Computed values

- LiBaMgInTe3 [R3m]: r²SCAN+rVV10 volume 33.9 Å³ per atom
- Cs<sub>3</sub>Cu<sub>5</sub>O<sub>4</sub> [C2/m]: r²SCAN+U volume 23.9 Å³ per atom [expt.: Cs3Cu5O4 (P21/c): volume = 23.04 Å³/atom (diffraction)]